Computed values

r²SCAN+rVV10 predicts that zinc polonide (ZnPo) in F4̄3m (temperature: 300) has a maximum directional lattice thermal conductivity at 300 K from the Boltzmann transport equation with r2SCAN of 10.83 W/m-K, an average LTC at 300 K excluding isotope scattering, from r2SCAN Boltzmann transport calculations of 10.99 W/m-K, a relative weight of four-phonon processes in the scattering of heat-conducting phonons at 300 K (r2SCAN Boltzmann transport) of 44.4 %, a phonon mean free path at 50% cumulative lattice thermal conductivity at 300 K (BTE, r2SCAN) of 236.2 nm, an a-axis lattice thermal conductivity at 300 K (r2SCAN, phonon BTE) of 10.83 W/m-K and a lattice thermal conductivity along the b axis at 300 K (BTE, r2SCAN) of 10.83 W/m-K.

r²SCANh predicts that Li₂Sr₄(O₂)₅ in C2/m has a theoretical E_gap of 4.6 eV.

In experiments on Mn2Ga2S5 (P-3m1), the smallest direct gap is 1.92 eV (powder, diffuse reflectance). HSE06 gives Mn2Ga2S5 in P-3m1 a theoretical direct gap Eg^dir of 1.79 eV.

r²SCAN predicts that Zn₉Ga₄Te₁₁ in Pm has a formation enthalpy of -0.5 eV per atom.

r²SCAN+rVV10, from the optical spectrum gives Zn4Sb3Te in I-42m a Drude plasma energy ħω_p of 3.86 eV.

r²SCAN, for the best-conducting or the mean polarisation predicts that CuZnSe₂ in P4̄m2 has an Epl of the lowest plasmon mode (best-conducting or average polarization) of 1.90 eV.

r²SCAN predicts that Ta₃Zn₂Al₁₀ in C2/m has a net spin moment of 0.0 Bohr magnetons per atom.

r²SCAN+rVV10 gives CsCuAuNbTe₄ in Pna2₁ a formation enthalpy of -0.6 eV per atom.

G₀W₀@r²SCAN (with r²SCAN's spin-orbit coupling added) gives K2BiNbO6 in Fm-3m a theoretical G0W0+SOC direct band gap of 2.42 eV and a theoretical energy difference between the lowest direct and fundamental quasiparticle gaps (G₀W₀ including spin–orbit coupling) of 0.04 eV.

HSE06 predicts that Cs₄B₆Sb₁₁ in R3 has an atomic volume of 36 A^3/atom.

r²SCAN gives ScW₃C in P4/mmm a net spin moment of 0.0 Bohr magnetons per atom.

r²SCAN predicts that a (116)-oriented surface of titanium trialuminide (TiAl₃) in I4/mmm has a surface energy γ of 1.7 J m-2.

r²SCAN gives Pb₃MgSe₂S₂ in I4/mmm a rigidity modulus of 31 GPa and a tensile modulus of 79 GPa.

r²SCAN gives the (0001) surface of As2Te2O9 in R-3c an E_vac − E_VBM of 5.9 eV.

r²SCAN+rVV10 gives the (001) surface of Er2HfS5 in C2/m (another cut) (remark: may be polar) a surface energy γ of 0.9 J m-2.

r²SCAN gives SnV₆O₈F₆ in C2/m a formation enthalpy of -2.8 eV per atom.